formula	symmetry	method	volume [Å³/atom]	expt.
Ca$_4$Nb$_2$O$_9$ (calcium niobium oxide)	P$\bar{3}$c1	r²SCAN	13.4	-
intermetallic WPt$_3$	Cm	r²SCAN	15.2	-
MgZn5Ti12O30	P1	r²SCAN	11.4	-
Li2Ca9Sn3O4	Cmmm	r²SCAN+rVV10	20.8	-
BaMn6Fe2Ga2As2	I4/mmm	r²SCAN	16.9	-
NaMn$_2$Si$_2$Te$_6$	P$\bar{3}$1c	r²SCAN	27.8	-
Y$_2$Cu$_2$O$_5$ (yttrium copper oxide)	Pna2$_1$	r²SCAN+U	13.1	volume = 13.14 Å³/atom (diffraction)
HfZr$_2$Sb$_2$N$_2$	R$\bar{3}$m	r²SCAN	18.5	-